Computed values

Li8Zn4GaGe2VS16 in I-4, no. 82 by r2SCAN+rVV10 => atomic volume 19.8 A^3/atom
NiAs-type VP in P63/mmc by DFT (r2SCAN) => atomic volume 14.0 A^3/atom [experimental value: volume = 13.62 Å³/atom (diffraction)]
TlCu2Te2 in I4/mmm, no. 139 by r2SCAN+rVV10 => atomic volume 24.3 A^3/atom
Bi2SF4 in Cmcm, no. 63 by r2SCAN+rVV10 => atomic volume 15.8 A^3/atom
Ni16CrSi7O32 in Cm, no. 8 by r2SCAN+U => atomic volume 10.2 A^3/atom
Fe3Se7 in P21/c, no spin by r2SCAN+rVV10 => atomic volume 17.2 A^3/atom
InBrCl2 in Cccm by r2SCAN+rVV10 => atomic volume 27.9 A^3/atom
Cu2Ta4O11 in C2/c, no. 15 by r2SCAN+U => atomic volume 12.3 A^3/atom